DFT results

- Cs3AuCl2 (I4/mmm): HSE06 theoretical VBM–CBM gap 3.23 eV
- delafossite ScCuO₂ (R3̄m): revTPSS theoretical VBM–CBM gap 2.29 eV [experiment: optical gap = 3.88 eV (3-layer polytype, powder, UV-vis absorption spectra)]
- cubic cesium sodium zinc fluoride Cs₂NaZnF₆ (Fm3̄m): rMS-RPBEl theoretical VBM–CBM gap 0.00 eV
- Ca3As2P (P-62m): r²SCAN+D3(BJ) theoretical VBM–CBM gap 0.15 eV
- YSc2AlN4 (R-3m), -0.8% biaxial strain in the (10-10) plane: HSE06 theoretical VBM–CBM gap 1.11 eV
- trigonal Al₆N₅P (P31m), +1.2% biaxial strain parallel to (0001): DD-PBE0 theoretical VBM–CBM gap 4.45 eV
- HfZr3P4 (Pm-3m): HSE06 theoretical VBM–CBM gap 0.00 eV
- tetragonal strontium copper silicide SrCuSi (P4/nmm): HSE06 theoretical VBM–CBM gap 0.00 eV